(010)-oriented ZnMgO₂ surface (space group Cm), film thickness 5.0 Å
functional: PBE
computed band gap: 2.1 eV
experimental value: ZnMgO2 (alloy, P63mc): band gap 4.5 eV (film)

ZrSi2, (001) film, about 9 Å thick
functional: HSE06
computed band gap: 0.0 eV

(110)-oriented chalcopyrite copper indium sulfide surface, film thickness 9.9 Å
functional: HSE06
computed band gap: 1.6 eV
experimental value: bulk CuInS2 (chalcopyrite, I-42d): band gap 1.53 eV (300 K)

MoW₂S₅Se (space group Cm), atomically thin sheet, 2 monolayers
functional: HSEsol
computed band gap: 1.7 eV

ScZnAlO4 (space group R3m), (11-20) surface, 8.0 Å film
functional: revPBE
computed band gap: 3.4 eV

Al7P3Sb3As (space group P1)
functional: HSE06@PBE
computed band gap: 1.8 eV

W4SeS7 (space group R3m), sheet, 1 layer
functional: LDA
computed band gap: 1.8 eV

Mg4I5Br3 (space group Cm), sheet, 1 layer
functional: r2SCAN+D3(BJ)
computed band gap: 4.4 eV